Computed values

DFT-LDA run on PbSn2S3 [P-3m1] finished: cell volume per atom = 24 Å³/atom
r2SCAN meta-GGA run on Cd4SSe3 [Pmm2] finished: cell volume per atom = 28 Å³/atom
r2SCAN+SOC run on Pb4SnS3Se2 [I4/mmm], under 4 GPa finished: cell volume per atom = 25 Å³/atom
DFT-LDA run on C2H6Zn [P2_1/c] finished: cell volume per atom = 8 Å³/atom
DFT (PBEsol) run on potassium niobate [P4mm] finished: cell volume per atom = 13 Å³/atom [expt.: volume = 12.98 Å³/atom (diffraction)]
DFT (PBEsol) run on Sr3Zn4Si2 (strontium zinc silicide) [C2/m], +2.25% biaxial strain parallel to (001) finished: cell volume per atom = 24 Å³/atom
AM05 run on rhombohedral double perovskite Ba2BiTaO6 finished: cell volume per atom = 16 Å³/atom
DFT (PBEsol) run on Pb4Sn2Se5Te [P3m1], under 6 GPa finished: cell volume per atom = 26 Å³/atom
r2SCAN meta-GGA run on In5GeS4 [I4/m] finished: cell volume per atom = 22 Å³/atom
PET-OMAD-S (machine-learned potential) run on Pt2In3 intermetallic [P-3m1] finished: cell volume per atom = 20 Å³/atom
PET-OMat-S (machine-learned potential) run on MoCr3B4 (molybdenum chromium boride) [Pm] finished: cell volume per atom = 9 Å³/atom
DFT (PBEsol) run on VRuFeIn [F-43m] finished: cell volume per atom = 14 Å³/atom
r2SCAN meta-GGA run on BaBi2Sc2O7 (barium bismuth scandium oxide) [R32] finished: cell volume per atom = 20 Å³/atom
SOGGA run on 4H-Ge [P63/mmc], +2% uniaxial strain along [0001] finished: cell volume per atom = 23 Å³/atom [expt.: unstrained Ge (Fd-3m): volume = 22.63 Å³/atom (298 K, diffraction)]
DFT (PBEsol) run on RaZn2P2 (radium zinc phosphide) [P-3m1] finished: cell volume per atom = 22 Å³/atom
PET-OMat-S (machine-learned potential) run on Mo3RuIrPt intermetallic [Amm2], [001] axis strained uniaxially by -1.2% finished: cell volume per atom = 15 Å³/atom